Li2TaNbO6 in R3, R3 order with 25% unlike pairs
functional: MACE-MPA-0+D3(BJ) (machine-learned potential)
volume per atom: 11.2 Å3/atom

tetragonal ZnCdS2 in P-4m2, +1% (110) biaxial strain
functional: SevenNet-l3i5 (machine-learned potential)
strain energy: 0.828 meV/atom
average in-plane normal stress (+ tensile, − compressive): 0.573 GPa

hexagonal AgMo in P-6m2
functional: PBE
volume per atom: 16.7 Å3/atom

trigonal Ge3Si in P3m1, -1.2% (0001) biaxial strain
functional: GFN1-xTB (tight binding)
volume per atom: 23.3 Å3/atom

TaRuCN in R3m, on the lattice of TaTiCN
functional: SCAN
computed VBM–CBM gap: 0.56 eV

tetragonal Mg2CaLi in P4/mmm, +1.2% (001) biaxial strain
functional: MACE-MPA-0 (machine-learned potential)
volume per atom: 26.0 Å3/atom

rhombohedral bismuth(III) telluride in R-3m
functional: PBE+D3(BJ)
wavenumber of the lowest-lying optical phonon at the Brillouin zone centre (negative if imaginary): 42.10 1/cm

cubic OsCo4N4 in P-43m
functional: PET-OMat-S (machine-learned potential)
VRH shear modulus G: 75.49 GPa
modulus of elasticity (Hill average): 205.4 GPa
second-order elastic constant C11: 421.6 GPa
second-order elastic constant C12: 158.0 GPa
second-order elastic constant C44: 51.04 GPa

Sn2Pb3Ge5 in R3m
functional: PET-OMAD-S (machine-learned potential)
volume per atom: 30.4 Å3/atom

tetragonal NbTiZrN3 in I4mm, +1% biaxial strain in (001), no Poisson relaxation
functional: PBE
average DOS within approximately ±0.2 eV of the Fermi level: 0.450 states/eV per atom
strain energy: 4.377 meV/atom
average in-plane normal stress (+ tensile, − compressive): 6.505 GPa

CoFeF4 in Cmmm
functional: LAK
maximum site-projected spin moment: 3.733 μ_B

Ga2SeS, 2D sheet, +1% equibiaxial in-plane strain
functional: LDA
remark: doubtful
hole conductivity effective mass (directional harmonic mean): 2.922 mₑ

hcp elemental silver, +2.4% biaxial strain in (10-10), no Poisson relaxation
functional: PBEsol
average DOS within approximately ±0.2 eV of the Fermi level: 0.292 states/eV per atom
mean Fermi velocity ⟨vF⟩: 13.09 10⁵ m/s
strain energy: 14.55 meV/atom
average in-plane normal stress (+ tensile, − compressive): 5.420 GPa

cubic perovskite CaNbO3 in Pm-3m, on the lattice of SrNbO3
functional: PBE
average DOS within approximately ±0.2 eV of the Fermi level: 0.258 states/eV per atom

hexagonal WNbS2Se2 in P-6m2, P = 2 GPa
functional: PBE+D3(BJ)
volume strain εV: -3.381 %

rhombohedral GeSi7 in R3m, -1% (0001) biaxial strain
functional: LDA
average electron effective mass: 0.27 mₑ

NbW2HfSe8 in Pmm2
functional: LDA
computed VBM–CBM gap: 0.00 eV

cubic Si5Ge3 in P-43m, P = 2 GPa
functional: r²SCAN
remark: without LO-TO splitting
highest-frequency Γ mode without LO–TO splitting: 486 1/cm

cubic NaLi2Sb in Fm-3m, at the lattice parameters of Li2NaBi
functional: LDA
computed VBM–CBM gap: 0.62 eV

hexagonal MoWS2Se2 in P-6m2, +2% [1-100] uniaxial strain
functional: LDA
volume per atom: 18.5 Å3/atom

monoclinic AlGaInAs3 in Cm, +0.5% [001] uniaxial strain
functional: PBEsol
longest As bond length in the first coordination shell: 2.637 Å
average Poisson strain: -0.166 %

PtPdTe2Se2 in Pm, +2.4% uniaxial strain along [010], other dimensions held
functional: LAK
average DOS within approximately ±0.2 eV of the Fermi level: 0.352 states/eV per atom

TaMoSe4, sheet, +2% uniaxial strain in its plane, at right angles to a shortest lattice vector
functional: r²SCAN
average DOS within approximately ±0.2 eV of the Fermi level: 0.493 states/eV per atom
strain energy: 3.870 meV/atom
uniaxial membrane stress (negative in compression): 1.934 N/m

In2SeS, 2D sheet, +2.4% equibiaxial in-plane strain
functional: r2SCAN+D4
remark: doubtful
ionization potential: 6.39 eV

trigonal Nb2Cr2C3Si in P3m1
functional: LDA
total magnetic moment per atom: 0.13 μB/atom

Cd3ZnS3Se in Imm2
functional: r²SCAN
energy relative to the ordered R3m structure: 1.465 meV/atom

monoclinic GaInSTe in Pm, +0.8% (001) biaxial strain
functional: r²SCAN
remark: doubtful: the k-points may have missed a band edge, or a crossing of bands
average electron effective mass: 0.40 mₑ

trigonal AlGa3Sb2As2 in P3m1
functional: PBEsol
formation energy: -0.17 eV atom⁻¹

rutile iridium dioxide, -1.5% (001) biaxial strain
functional: PBEsol
remark: without LO-TO splitting
highest-frequency Γ mode without LO–TO splitting: 793 1/cm
expt.: unstrained IrO2 (rutile, P42/mnm): highest zone-centre phonon = 752 cm⁻¹ (Raman scattering)

orthorhombic CoRh in Cmmm
functional: LDA
formation energy: 0.31 eV atom⁻¹

orthorhombic titanium monosilicide in Cmmm, +1% [001] uniaxial strain
functional: PET-OMAD-S (machine-learned potential)
volume per atom: 14.1 Å3/atom

orthorhombic Al2GaSc3N6 in Amm2, +1.2% (100) biaxial strain
functional: PBEsol
computed minimum direct energy gap: 1.591 eV